DD-r²SCANH predicts that rhombohedral AlAuS2 (R-3m) has a calculated largest spacing between adjacent energy levels near the Fermi level of 2.948 eV and a calculated energy gap between occupied and unoccupied states of 2.948 eV. SCAN0 predicts that cubic Cl6FeFr2Na (Fm-3m) has a calculated largest spacing between adjacent energy levels near the Fermi level of 4.165 eV, a calculated energy gap between occupied and unoccupied states of 4.165 eV and a largest local magnetic moment (spin contribution) of 4.199 μ_B. OFR2 predicts that Ba-site Rb (Rb_Ba) in hexagonal barium nickelate (BaNiO3) (P63mc) (1/6 substitution) (remark: doubtful) has a calculated largest spacing between adjacent energy levels near the Fermi level of 1.324 eV and a calculated energy gap between occupied and unoccupied states of 0.000 eV. HSE gives neutral Cu at an interstitial site (Cu_i) in monoclinic In2MnS6Zr2 (C2/m) (33 atoms per supercell) (remark: not the ground state) a calculated largest spacing between adjacent energy levels near the Fermi level of 0.940 eV, a calculated energy gap between occupied and unoccupied states of 0.000 eV, a net spin magnetization integrated over the cell of 14 μ_B and a largest local magnetic moment (spin contribution) of 4.526 μ_B. evGW0@r²SCAN predicts that FeAs2O (Pmc21) (remark: doubtful: the step to a band edge, which was taken from another method's bands, may not hold here) has a calculated largest spacing between adjacent energy levels near the Fermi level of 0.745 eV. HSE predicts that S-site Se (Se_S) in trigonal CsCu3S2 (P-3m1) (1/12 substitution) has a calculated largest spacing between adjacent energy levels near the Fermi level of 2.849 eV and a calculated energy gap between occupied and unoccupied states of 2.849 eV. LDA gives vanadium-site Ta (Ta_V) in orthorhombic scandium vanadate (ScVO4) (Cmcm) (1/6 substitution) a calculated largest spacing between adjacent energy levels near the Fermi level of 3.000 eV and a calculated energy gap between occupied and unoccupied states of 3.000 eV. Experimentally, undoped ScVO4 (I41/amd) has an optical gap of 3.49 eV (77 K, lowest band of the luminescence excitation spectrum). HSE gives a neutral S vacancy in NaRhS2 (R-3m) (28-atom cell) a calculated largest spacing between adjacent energy levels near the Fermi level of 1.394 eV and a calculated energy gap between occupied and unoccupied states of 1.394 eV.